DFT results

Al3PAsSb (space group P3m1)
functional: r²SCAN+rVV10
volume per atom: 24 Å^3/atom

YSc2Al3N6 (space group P3m1)
functional: PET-OMAD-S (machine-learned potential)
lowest zone-centre optic mode frequency (negative when imaginary): 93.67 1/cm

Fe2PtNi9 (space group P4/mmm), (100) in-plane biaxial strain of +3%
functional: PBEsol
magnetization M: 0.9 Bohr magnetons per atom

LaScSi2O7 (space group C2), (001)-plane biaxial strain: -3%, cell clamped out of plane
functional: PBE
average distance from each atom to its closest neighbor: 1.726 Å
smallest first-neighbour distance of scandium: 2.037 Å
maximum first-shell bond length around scandium: 2.170 Å

Zr2TaTiSe8, freestanding sheet
functional: WC
remark: doubtful
work function φ: 5.1 eV

aluminum tantalate (AlTaO4) (space group P-4m2), under 16 GPa
functional: AM05
calculated lowest direct bandgap: 3.074 eV

WCo3PtPd3 (space group P-4m2)
functional: EAM (force field)
G_Hill: 47.89 GPa
polycrystalline Young's modulus (Hill): 134.1 GPa
single-crystal elastic constant C11: 238.8 GPa
single-crystal elastic constant C12: 219.9 GPa
single-crystal elastic constant C13: 208.0 GPa
single-crystal elastic constant C33: 270.8 GPa

ordered Ga0.75Al0.125In0.125P (space group Pm), uniaxial strain ∥ [010]: -0.8%
functional: PBE
length of lattice vector a: 6.822 Å
length of lattice vector b: 3.902 Å
c-axis length: 13.06 Å
mass per unit volume: 3.917 g cm⁻³
average distance from each atom to its closest neighbor: 2.386 Å
smallest first-neighbour distance of indium: 2.502 Å

δ-tungsten mononitride (space group P-6m2), uniaxial strain ∥ [11-20]: -0.75%
functional: PBE
lowest zone-centre optic mode frequency (negative when imaginary): 453.8 1/cm

Li3In (space group Fm-3m)
functional: PBE+D3(BJ)
lowest zone-centre optic mode frequency (negative when imaginary): 221.5 1/cm

TaW4 (space group C2/m), (001) in-plane biaxial strain of -2.4%
functional: PBEsol
density of states within about 0.2 eV of the Fermi energy: 0.390 states/eV per atom
energy difference ΔE with respect to the unstrained lattice: 31.24 meV per atom
average in-plane stress (tensile positive): -12.90 GPa

InGa5P6 (space group Cm), (001) in-plane biaxial strain of +1.5%
functional: PET-OMat-S+D3(BJ) (machine-learned potential)
energy difference ΔE with respect to the unstrained lattice: 3.699 meV per atom
average in-plane stress (tensile positive): 1.848 GPa

Al2PSb (space group R-3m)
functional: MACE-MPA-0 (machine-learned potential)
volume per atom: 20 Å^3/atom

AlBNP (space group P3m1)
functional: PET-MAD-S 1.6+D3(BJ) (machine-learned potential)
E_form: -0.9 eV atom⁻¹

Ba2TiNbS6 (space group P-3m1), uniaxial strain ∥ [1-100]: -0.8%
functional: PBEsol
remark: doubtful
density of states within about 0.2 eV of the Fermi energy: 0.111 states/eV per atom

zirconia (ZrO2) (space group Pca2_1), uniaxial strain ∥ [100]: +2.4%
functional: r²SCAN
volume per atom: 12 Å^3/atom
experiment: unstrained ZrO2 (Pca21): volume = 11.28 Å³/atom (diffraction)

InScO3 (space group P3m1), (11-20) in-plane biaxial strain of +2.4%
functional: LDA
remark: doubtful
harmonic average of the effective mass of holes over crystal directions: 1.229 mₑ

In3Ga3Al2As8 (space group P3m1), +1.2% biaxial strain in the (0001) plane
functional: PBE
energy difference ΔE with respect to the unstrained lattice: 2.927 meV per atom
average in-plane stress (tensile positive): 1.518 GPa

Ba2ZrSnO6 (space group P4/mmm), P4/mmm ordering, 33% unlike pairs
functional: PBEsol
calculated Eg: 2.2 eV
experiment: BaZr0.5Sn0.5O3 (alloy, Pm-3m): band gap = 4.2 eV (UV-vis diffuse reflectance at room temperature)

CoNiSi (space group Amm2), on the lattice of PtNiSi
functional: PBEsol
average distance from each atom to its closest neighbor: 2.372 Å
mean distance between the Co site and its first-shell neighbors: 2.596 Å

ordered HfSn0.5Ge0.5O4 (space group Immm)
functional: PBEsol
remark: without LO-TO splitting
highest-frequency Γ mode without LO–TO splitting: 784 1/cm

Mn2FeCo9 (space group P4/mmm)
functional: MEAM (force field)
single-crystal elastic constant C44: 98.82 GPa

LaPbP (space group P-6m2)
functional: PBE
mass per unit volume: 7.579 g cm⁻³
average distance from each atom to its closest neighbor: 3.011 Å
length of lattice vector a: 4.827 Å
c-axis length: 4.094 Å
mean distance d_avg of the 12 nearest atoms from the La site: 3.458 Å

Sn9Pb3O16 (space group C222)
functional: SCAN
effective mass of electrons: 0.29 mₑ

B1 zirconium nitride, under 8 GPa
functional: optB88-vdW
volume per atom: 12 Å^3/atom
experiment: ZrN (Fm-3m) at ambient pressure: volume = 11.99 Å³/atom (diffraction)

ZrTiGe2Si2 (space group P2), -0.5% biaxial strain in the (001) plane
functional: PBE
density of states within about 0.4 eV of the Fermi energy: 0.375 states/eV per atom
energy difference ΔE with respect to the unstrained lattice: 0.754 meV per atom
average in-plane stress (tensile positive): -1.308 GPa

MnFeNi2 (space group Pmmm), (001)-plane biaxial strain: -3.6%, cell clamped out of plane
functional: PBEsol
magnetization M: 0.0 Bohr magnetons per atom

Ru3Rh (space group Pm-3m)
functional: PBE
density of states within about 0.2 eV of the Fermi energy: 1.013 states/eV per atom
mean Fermi velocity ⟨vF⟩: 6.014 10⁵ m/s

ordered Sn0.5Si0.5O2 (space group P2_1), uniaxial strain ∥ [001]: -0.75%
functional: PBEsol
maximum first-shell bond length around oxygen: 1.643 Å

PtCuSn2 (space group P-3m1)
functional: LDA
volume per atom: 19 Å^3/atom

perovskite rubidium manganese fluoride
functional: PBE+U
maximum spin magnetic moment on a single atom: 4.689 Bohr magnetons

Cs2SnBr3I3 (space group Fmm2)
functional: LDA
volume per atom: 36 Å^3/atom